Calculated properties

compound; space group; theory; volume per atom [Å^3/atom]; observed
Zr2OsPtSb2; I-42d; PBE; 21.7; -
Tl6Cr2O7; P-6; r2SCAN; 20.4; -
Cu3AsS4; Pmn21; HSEsol; 17.8; volume 18.37 Å³/atom (diffraction)
LiMg3Mn2H12; P-4m2; r2SCAN; 7.7; -
KSi2O4Br; R-3m; r2SCAN+rVV10; 20.1; -
Li5Nb3O6F3; P-62m; r2SCAN; 10.0; -
Cu3MgO4; P-1; r2SCAN; 9.8; -
Ti2PoO6; P-31m; r2SCAN; 11.9; -